Calculated properties

Task: estimate the SCAN result for B1 RbF.
Answer: energy relative to the Pm-3m structure -47.55 meV/atom

Task: estimate the PBEsol result for Zn3CdO4 in Pm, monoclinic (remark: doubtful: the gap is so narrow that the bands may be inverted).
Answer: electron effective mass 0.07 m_e

Q: What does PBE give for SnZn3MgO6 in R3m, rhombohedral (-0.5% axial strain in the [1-100] direction)?
A: The lattice constant a is 3.373 Å, the lattice constant c is 41.06 Å, the density is 5.340 g/cm³, the mean distance to the nearest neighbour is 2.021 Å, the shortest distance from Zn to its first shell of neighbours is 2.007 Å and the longest distance from Zn to its first shell of neighbours is 2.296 Å.

Q: What does MEAM (force field) give for Mg2Li in P6_3/mmc, hexagonal (+1% axial strain in the [0001] direction)?
A: The volume is 22 Å³/atom.

Q: What does HSE06@PBE give for a 2D sheet of Mo2SSe3 (ε_biax = -1.6% in plane)?
A: The theoretical smallest direct gap is 2.067 eV.

Task: estimate the PET-OMAD-S (machine-learned potential) result for ZrHfSi4 in Pmma, orthorhombic (ε_biax = +1% in the (010) plane).
Answer: energy relative to the unstrained cell 2.153 meV/atom and mean in-plane stress, positive in tension 2.146 GPa

Task: estimate the PBEsol result for D022 Al3Ta in I4/mmm, tetragonal (-1% axial strain in the [110] direction).
Answer: mean transverse strain 0.137 %

Q: What does PBE give for NiAs-type TiAs in P6_3/mmc, hexagonal (ε_biax = -0.8% in the (0001) plane)?
A: The volume is 18 Å³/atom.

Task: estimate the PBE result for CoFeP in Pnma, orthorhombic.
Answer: lattice constant a 5.690 Å, lattice constant b 3.514 Å and lattice constant c 6.518 Å

Task: estimate the PBEsol result for Zn4MgS5 in R3m, rhombohedral.
Answer: electron effective mass 0.18 m_e

Q: What does rev-vdW-DF2 give for Ge4SSe3 in Pm, monoclinic (+0.5% axial strain in the [010] direction)?
A: The theoretical smallest direct gap is 0.986 eV.

Task: estimate the PBEsol result for Hf2BiKO6 in Amm2, orthorhombic.
Answer: hole mass (harmonic mean over directions) 1.760 m_e

Q: What does B3LYP give for rutile-type CaCl2 (at 6 GPa)?
A: The theoretical smallest direct gap is 7.233 eV.
In experiments on CaCl2 (Pnnm) at ambient pressure, the band gap is 10.5 eV (single crystal, XPS and quantum yield).

Task: estimate the HSE06@PBE result for SnSi3O8 in R3m.
Answer: theoretical band gap 5.2 eV

Q: What does PBE give for K2ClI in P4/mmm, tetragonal (at 1 GPa)?
A: The theoretical band gap is 3.2 eV.

Q: What does LDA give for Ga4AsSb3 in Cm (at 1.5 GPa)?
A: The volume is 26 Å³/atom.

Task: estimate the PBE result for ZrHfCo4Si4 in C2/m, monoclinic (ε_biax = -1% in the (100) plane).
Answer: volume 13 Å³/atom

Task: estimate the PET-OMAD-S (machine-learned potential) result for ZnCdCs6Br10 in I-42m, tetragonal (ε_biax = +3% in the (001) plane).
Answer: energy relative to the unstrained cell 2.580 meV/atom and mean in-plane stress, positive in tension 0.336 GPa

Task: estimate the PET-OMat-S+D3(BJ) (machine-learned potential) result for HgMgSe2 in Pm, monoclinic (ε_biax = +0.5% in the (001) plane).
Answer: volume 28 Å³/atom

Task: estimate the MACE-MPA-0 (machine-learned potential) result for FeCr3Si4 in R3, rhombohedral.
Answer: volume 12 Å³/atom

Q: What does PBE give for Cr2MgO4 in I4_1/amd, tetragonal?
A: The lattice constant a is 5.977 Å, the lattice constant c is 8.264 Å, the density is 4.327 g/cm³ and the mean distance to the nearest neighbour is 1.986 Å.
Experiment gives Cr2MgO4 (I41/amd) a = 5.894, c = 8.315 Å (5.7 K, synchrotron X-ray powder diffraction). Experiment gives Cr2MgO4 (magnesiochromite, Fd-3m) a density of 4.414 g/cm³.

Task: estimate the LDA result for a sheet of VSSe (on the lattice of TiSSe).
Answer: largest spin moment on one atom 1.046 μB

Task: estimate the GFN1-xTB (tight binding) result for Al2Ga2P3As in Cm, monoclinic (+1% axial strain in the [001] direction).
Answer: energy relative to the unstrained cell 0.687 meV/atom and uniaxial stress, positive in tension 0.981 GPa

Task: estimate the PBE result for Zr3Ta3Ga4 in Amm2.
Answer: density of states within about 0.2 eV of the Fermi level 0.732 states/eV per atom

Task: estimate the PBE result for Al2BAs3 in P3m1.
Answer: shear modulus (Hill average) 46.85 GPa, Young's modulus (Hill average) 116.7 GPa, elastic constant C11 135.2 GPa, elastic constant C12 41.25 GPa and elastic constant C13 38.94 GPa

Task: estimate the PBE result for Au3Li in I4/mmm, tetragonal (ε_biax = +2.25% in the (001) plane).
Answer: strain normal to the (001) plane -2.960 %

Task: estimate the r2SCAN+D3(BJ) result for Au3CsPCl in P3m1, trigonal (remark: doubtful: it relaxed to a cell whose proportions differ from the given one's by over 8%).
Answer: theoretical smallest direct gap 1.016 eV

Task: estimate the PET-OMAD-S (machine-learned potential) result for hcp Cr.
Answer: volume 11 Å³/atom
Experiment gives Cr (Im-3m) a volume of 11.99 Å³/atom (diffraction).

Q: What does CHGNet 0.3.0 (machine-learned potential) give for Hf2FeKO6 in Amm2, orthorhombic (remark: not the ground state)?
A: The volume is 14 Å³/atom.

Task: estimate the MACE-MPA-0 (machine-learned potential) result for Al2Fe3Mo3C2 in P-4m2, tetragonal.
Answer: volume 12 Å³/atom

Task: estimate the r2SCAN result for Na2Mn2O3 in P43212.
Answer: largest spin moment on one atom 4.360 μB

Q: What does PBEsol give for NbTaLi2O6 in R3, rhombohedral (ε_biax = +1.5% in the (10-10) plane) (remark: doubtful)?
A: The electron effective mass is 2.12 m_e.